SevenNet-0 (machine-learned potential) gives Mg2ZnO3 (P-6m2) a volume of 11.5 Å³/atom.
PBE predicts that MgZn3O4 (R3m) has a volume of 12.3 Å³/atom.
PBEsol gives CoNiSi2 (P21) (-2.4% uniaxial strain along [100]) a volume of 10.7 Å³/atom.
PBEsol gives Al3B5N8 (Cm) (-2% uniaxial strain along [100]) a volume of 7.4 Å³/atom.
PBEsol predicts that Pb5S3Te2 (R-3m) has a volume of 28.5 Å³/atom.
PBEsol gives CdSnSb2 (P3m1) a volume of 34.2 Å³/atom.
PET-OMAD-S (machine-learned potential) gives Ag2Cu3InSn2 (Pm) (at 3 GPa) a volume of 16.9 Å³/atom.
PBEsol gives CsAg3S2 (C2/m) a volume of 23.1 Å³/atom. Experimentally, it has a volume of 24.09 Å³/atom (diffraction).
PBEsol gives Mg2LaNi9 (R-3m) (+0.5% biaxial strain in the (0001) plane) a volume of 13.3 Å³/atom.
PET-OMAD-S (machine-learned potential) predicts that chalcopyrite ZnGeSb2 has a volume of 28.1 Å³/atom.
rVV10 gives Ga2AlBN4 (Cm) (at 1.5 GPa) a volume of 12.6 Å³/atom.
r²SCAN+rVV10 gives In2Al4N3Sb3 (P3m1) (at 6 GPa) a volume of 17.4 Å³/atom.